DFT results

| Formula | Space group | Functional | Volume [Å³/atom] | experiment |
|---|---|---|---|---|
| La6ScIn5 | P2/m | DFT-r2SCAN | 30.6 | - |
| V6WCr | Cmmm, #65 | DFT-r2SCAN | 13.4 | - |
| NaTlGeCl4 | P21/m, #11 | r²SCAN+rVV10 | 28.2 | - |
| BaCdGe | P63/mmc, #194 | DFT-r2SCAN | 30.6 | volume 29.99 Å³/atom (diffraction) |
| AgMnRhCl6 | P-31c, #163 | r²SCAN+U | 22.4 | - |
| ErFe6Ga6 | Immm, #71 | DFT-r2SCAN | 14.1 | - |
| Zr5Cu4Al | P4/mmm | DFT-r2SCAN | 17.7 | - |
| MgGeB2O6 | C2/c | DFT-r2SCAN | 8.7 | - |
| Ca2IrSi3 | Fmmm, #69 | DFT-r2SCAN | 20.9 | - |
| V6FeAl | Pm-3, #200 | DFT-r2SCAN | 13.1 | - |
| Rh3ZnGa2 | P-3m1 | DFT-r2SCAN | 13.4 | - |
| Ti2Cr | Cmcm, #63 | DFT-r2SCAN | 16.4 | - |